At the HSE06 level, YCuTe₂ (space group P3m1) shows a theoretical band gap of 1.13 eV. Measurements on YCuTe2 (low-temperature trigonal, P-3m1) find a band gap of 0.6 eV (ceramic).
At the r2SCAN level, NaFeSe₂ (space group C2/c) shows a maximum local magnetic moment of 3.37 μ_B and a magnetic polarization J of 0.00 T.
According to PBEsol, Ta₄V₂N₃ (space group C2/m) has a mass density of 13.15 g/cm³ and a Fermi-level density of states of 0.47 per eV per atom.
According to r²SCAN linear response, Monte Carlo, PdF2 (space group I41/amd) has a linear-response Néel temperature T_N of 242 K. In experiments on PdF2 (cubic (fluorite-type), Pa-3), the Néel temperature is 190 K.
At the r²SCAN+rVV10 with independent particles and HSE06's gap level, double perovskite Cs₂AgGaBr₆ (gap: HSE06, wavelength: 589, thickness: 500) shows a variation of the optical absorption onset with polarisation of 0.00 eV, an abs. coeff. (589 nm) of 4.50 per μm, a theoretical maximum solar cell efficiency for a film 500 nm thick of 17.6 % and an ε_∞ (IPA) of 4.40.
At the r2SCAN level, VO (space group Pbcm) shows a mass density of 5.74 g/cm³ and a cohesive energy per atom of 5.97 eV/atom. Experimentally, VO (Fm-3m) has a density of 5.5 g/cm³ and a cohesive energy of 1195 kJ/mol (heats of formation).
At the r2SCAN level, VRhPt (space group Cmmm) shows a formation energy per atom of -0.53 eV/atom.
According to r2SCAN, V₅Al₂C₃ (space group R3̄m) has a mass density of 5.09 g/cm³, an energy relative to competing phases of 3 meV/atom, a cohesive energy per atom of 5.94 eV/atom and a Fermi-level density of states of 0.50 per eV per atom.